Simulation summary

crystal	symmetry	case	method	remark	result	measured
VCuI2F	C2/m	at 6 GPa	PBEsol	doubtful: differences from other cells or methods may come from unequal k-meshes, smearings or other settings	maximum spin magnetic moment on a single atom 1.760 μ_B	-
MnPbCl6	Pmma	in the PbTiCl6 lattice	LDA	doubtful	electronic density of states near the Fermi level (within about 0.4 eV) 0.604 states/eV per atom; spin polarization around the Fermi energy 46.86 %	-
PbGeBi2	R3m	-	rev-vdW-DF2	-	heat of formation 0.25 eV atom⁻¹	-
W4GaAlC2	P-6m2	-	MACE-MPA-0 (machine-learned potential)	-	lowest optical-branch frequency at the BZ center (negative for an imaginary mode) 53.51 cm^-1	-
In2Ba3O5F2	I4/mmm	-	PBEsol	-	unit cell dimension a 4.182 angstrom; length of lattice vector c 22.63 angstrom; calculated density 6.375 g/cm³; mean nearest-neighbour distance 2.337 angstrom	a = 4.18, c = 22.82 Å (joint powder X-ray and neutron refinement)
ordered CdS0.5Se0.5	P4/mmm	-	PBE	-	heat of formation -0.47 eV atom⁻¹	-
Mg3As2	Pn-3m	-	LDA	-	volume 23.2 Å3/atom	volume = 22.70 Å³/atom (diffraction)
L10 PdMn	P4/mmm	-	CHGNet 0.3.0 (machine-learned potential)	not the ground state; doubtful: it relaxed to a cell whose proportions differ from the given one's by over 8%	volume 15.2 Å3/atom	volume = 14.84 Å³/atom (diffraction)
GaInAsSb	R3m	-	LDA	-	volume 28.0 Å3/atom	-
AgNO3	R3m	-	WC	-	heat of formation -0.25 eV atom⁻¹	AgNO3 (Pbca): formation enthalpy = -123.02 kJ/mol, or -0.255 eV/atom (standard enthalpy)
AlGaIn2O6	R3	at a pressure of 4 GPa	PBEsol	-	electron band mass 0.23 m0	-
hcp Al	-	-	LDA	-	volume 16.0 Å3/atom	Al (Fm-3m): volume = 16.41 Å³/atom (diffraction)
In5PS4Cl2	Amm2	-	PBE	-	heat of formation -0.47 eV atom⁻¹	-
Sn4WTi	Fdd2	-	PET-MAD-S 1.6 (machine-learned potential)	-	polycrystalline shear modulus in the Voigt-Reuss-Hill approximation 47.96 GPa; VRH-averaged elastic modulus E 122.2 GPa; Voigt-Reuss-Hill Poisson ratio ν_VRH 0.274; polycrystalline longitudinal sound velocity 4.087 km s⁻¹; transverse elastic wave velocity in the polycrystal 2.281 km s⁻¹; Debye temperature from elastic constants 273.1 K	-
Ca3ScFeO6	R-3c	-	PBE+U	-	magnetic moment 0.00 Bohr magnetons per atom	-
ordered HgBr0.5I0.5	I4mm	(110) in-plane biaxial strain of +2%	PBEsol	-	unit cell dimension a 4.768 angstrom; length of lattice vector c 11.65 angstrom; calculated density 7.625 g/cm³; mean nearest-neighbour distance 2.654 angstrom; min. Br–1NN distance 2.618 angstrom; longest center-to-vertex distance in the Br coordination polyhedron 2.618 angstrom	-